Computed values

We ran DFT-PBEsol on Nb substituting for Pt in Sr3CuPtO6 in C2/c (1 in 4) (remark: not the ground state) and found that its calculated max. energy gap near E_F is 1.333 eV and its calculated energy separation between the highest filled and lowest empty states is 0.000 eV.
We ran DFT-HSE06 on In incorporated on the Sn sublattice (InSn) in triclinic Ag₂BaSe₃SnTe in P1, triclinic (1 in every 4 substituted) and found that its calculated max. energy gap near E_F is 0.831 eV and its calculated energy separation between the highest filled and lowest empty states is 0.000 eV.
When La incorporated on the Sc sublattice (LaSc) in cubic C₃Sc₄ in I4̄3d, cubic (1 in every 16 substituted) is calculated with DFT-HSE06, the calculated max. energy gap near E_F is 1.068 eV and the calculated energy separation between the highest filled and lowest empty states is 1.068 eV.
We ran r2SCAN+D3(BJ) on P incorporated on the O sublattice (PO) (site 3 of 3) in monoclinic AlO₄W in C2/m, monoclinic (1 in every 24 substituted) (remark: doubtful) and found that its calculated max. energy gap near E_F is 0.878 eV.
We ran DFT-HSE06 on Sn incorporated on the Mg sublattice (SnMg) in antifluorite CMg₂ (1 in every 32 substituted) and found that its calculated max. energy gap near E_F is 1.255 eV and its calculated energy separation between the highest filled and lowest empty states is 0.000 eV.
We ran r2SCAN+D3(BJ) on In substituting for Sn in Cs2SnCl3Br in I4mm (1 in 5) and found that its calculated max. energy gap near E_F is 0.944 eV and its calculated energy separation between the highest filled and lowest empty states is 0.000 eV.
When Li incorporated on the Si sublattice (LiSi) in orthorhombic CuO₃Si in Pmma, orthorhombic (Li doping level: 12.5%) is calculated with r2SCAN+D3(BJ) (remark: not the ground state; doubtful: the result may have an error that comes from the set-up or the analysis), the calculated max. energy gap near E_F is 0.377 eV. Experimentally, undoped CuO3Si (dehydrated dioptase, R-3) has a band gap of 3.52 eV (powder, 300 K, UV-VIS reflectance).
When a neutral interstitial Li atom (Liᵢ) in orthorhombic ClKORb₂ in Cmcm, orthorhombic (30 atoms per supercell) is calculated with DFT-PBEsol, the calculated max. energy gap near E_F is 1.016 eV and the calculated energy separation between the highest filled and lowest empty states is 0.000 eV.
We ran DFT-r2SCAN on Mg incorporated on the Hg sublattice (MgHg) in trigonal ordered Cd₀.₅Hg₀.₅Te in P3m1, trigonal (1 in every 9 substituted) and found that its calculated max. energy gap near E_F is 0.389 eV and its calculated energy separation between the highest filled and lowest empty states is 0.389 eV.
When rhombohedral Bi₂NaO₆Ta in R3, rhombohedral is calculated with AM05, the calculated max. energy gap near E_F is 3.206 eV and the calculated energy separation between the highest filled and lowest empty states is 3.206 eV.
When Cl incorporated on the Se sublattice (ClSe) (site 1 of 4) in monoclinic Pb₇S₃Se₄ in Cm, monoclinic (1 in every 12 substituted) is calculated with DFT-HSE06, the calculated max. energy gap near E_F is 0.813 eV and the calculated energy separation between the highest filled and lowest empty states is 0.000 eV.
When Sn3Pt2S10 in P-3m1 is calculated with r2SCAN+rVV10, the calculated max. energy gap near E_F is 0.618 eV and the calculated energy separation between the highest filled and lowest empty states is 0.618 eV.
When N substituting for O in BeCdO2 in I-42d (12.5% N) is calculated with r2SCAN+D3(BJ), the calculated max. energy gap near E_F is 0.780 eV and the calculated energy separation between the highest filled and lowest empty states is 0.780 eV.
We ran DFT-HSE06 on monoclinic ordered Ga₀.₆Al₀.₄As in Cm, monoclinic and found that its calculated max. energy gap near E_F is 1.944 eV and its calculated energy separation between the highest filled and lowest empty states is 1.944 eV. In experiments on Ga0.6Al0.4As (alloy, F-43m), the band gap is 1.92 eV (film, 296 K, band-edge photoluminescence peak energy, composition by AES).
When GeSi4C4Sn in I-4 is calculated with HISS, the calculated max. energy gap near E_F is 2.094 eV and the calculated energy separation between the highest filled and lowest empty states is 2.094 eV.
We ran r2SCAN+rVV10 on Cl incorporated on the Te sublattice (ClTe) (next to 3 W) in triclinic ordered W₀.₇₅Mo₀.₂₅Se₁.₂₅Te₀.₇₅ in P1, triclinic (1 in every 12 substituted) and found that its calculated max. energy gap near E_F is 0.901 eV and its calculated energy separation between the highest filled and lowest empty states is 0.000 eV.
When γ-GaSe in R3m, rhombohedral is calculated with HISS, the calculated max. energy gap near E_F is 2.167 eV and the calculated energy separation between the highest filled and lowest empty states is 2.167 eV. Experimentally, it has a band gap of 2.0 eV.
When trigonal AgCsF₆Zr in P312, trigonal is calculated with DFT-HSE06, the calculated max. energy gap near E_F is 5.440 eV and the calculated energy separation between the highest filled and lowest empty states is 5.440 eV.
We ran DFT-r2SCAN on Ba2MgP2 in Ibam and found that its calculated max. energy gap near E_F is 0.938 eV and its calculated energy separation between the highest filled and lowest empty states is 0.938 eV.
When monoclinic ordered AlTeCl₀.₅I₀.₅ in Cm, monoclinic is calculated with r2SCAN+D3(BJ)-ATM, the calculated max. energy gap near E_F is 2.201 eV and the calculated energy separation between the highest filled and lowest empty states is 2.201 eV.
When a freestanding sheet of PSi is calculated with HSEsol, the calculated max. energy gap near E_F is 2.134 eV and the calculated energy separation between the highest filled and lowest empty states is 2.134 eV.
When P incorporated on the N sublattice (PN) in orthorhombic Ge₂N₂O in Cmc2₁, orthorhombic (P doping level: 4.17%) is calculated with DFT (LDA), the calculated max. energy gap near E_F is 2.663 eV and the calculated energy separation between the highest filled and lowest empty states is 2.663 eV.
We ran DFT-r2SCAN on Au substituting for Si in alpha-cristobalite SiO2 in P41212 (25% Au) and found that its calculated max. energy gap near E_F is 2.430 eV and its calculated energy separation between the highest filled and lowest empty states is 0.000 eV. In experiments on undoped SiO2 (phase not stated), the band gap is 8.6 eV (bulk).
When cubic Ag₃HfNaS₄ in P4̄3m, cubic is calculated with DFT-HSE06, the calculated max. energy gap near E_F is 2.393 eV and the calculated energy separation between the highest filled and lowest empty states is 2.393 eV.